{"formula": "AgBiFe2O6(O2)", "sg": "P1", "xc": "PBEsol+U", "remark": "without LO-TO splitting", "highest phonon wavenumber at q = 0 (without LO–TO splitting) [cm-1]": 987}
{"formula": "LaTaS4", "sg": "I41/amd", "xc": "r2SCAN+rVV10", "remark": "has imaginary modes; without LO-TO splitting", "highest phonon wavenumber at q = 0 (without LO–TO splitting) [cm-1]": 482}
{"formula": "KTl(CN)4", "sg": "I41/a", "xc": "DFT-r2SCAN", "remark": "without LO-TO splitting", "highest phonon wavenumber at q = 0 (without LO–TO splitting) [cm-1]": 2243}
{"formula": "CsCdZnF6", "sg": "Imma", "xc": "DFT-r2SCAN", "remark": "has imaginary modes; without LO-TO splitting", "highest phonon wavenumber at q = 0 (without LO–TO splitting) [cm-1]": 529}
{"formula": "Ag2MgScF7", "sg": "Imm2", "xc": "DFT-r2SCAN", "remark": "without LO-TO splitting", "highest phonon wavenumber at q = 0 (without LO–TO splitting) [cm-1]": 550}
{"formula": "K3AgF6", "sg": "P21/c", "xc": "DFT-r2SCAN", "remark": "has imaginary modes; without LO-TO splitting", "highest phonon wavenumber at q = 0 (without LO–TO splitting) [cm-1]": 446}
{"formula": "ZnMn2O4", "sg": "I41/a", "xc": "r2SCAN+U", "remark": "without LO-TO splitting", "highest phonon wavenumber at q = 0 (without LO–TO splitting) [cm-1]": 652, "lab value": "ZnMn2O4 (tetragonal spinel, I41/amd): highest zone-centre phonon 679 cm⁻¹ (ceramic, 300 K, micro-Raman scattering)"}
{"formula": "Sr3Al2O6", "sg": "I4/mmm", "xc": "DFT-r2SCAN", "remark": "without LO-TO splitting", "highest phonon wavenumber at q = 0 (without LO–TO splitting) [cm-1]": 739}
{"formula": "Co2GeO4", "sg": "R-3m", "xc": "r2SCAN+U", "remark": "without LO-TO splitting", "highest phonon wavenumber at q = 0 (without LO–TO splitting) [cm-1]": 744, "lab value": "Co2GeO4 (cubic normal spinel, Fd-3m): highest zone-centre phonon 760 cm⁻¹ (ceramic, 300 K, micro-Raman)"}
{"formula": "MoO2(NO3)2", "sg": "P21/c", "xc": "r2SCAN+rVV10", "remark": "without LO-TO splitting", "highest phonon wavenumber at q = 0 (without LO–TO splitting) [cm-1]": 1700}
{"formula": "Co2Si(P2O7)2", "sg": "C2/c", "xc": "r2SCAN+U", "remark": "without LO-TO splitting", "highest phonon wavenumber at q = 0 (without LO–TO splitting) [cm-1]": 1269}
{"formula": "Na2W2O7", "sg": "Cmc21", "xc": "DFT-r2SCAN", "remark": "without LO-TO splitting", "highest phonon wavenumber at q = 0 (without LO–TO splitting) [cm-1]": 971}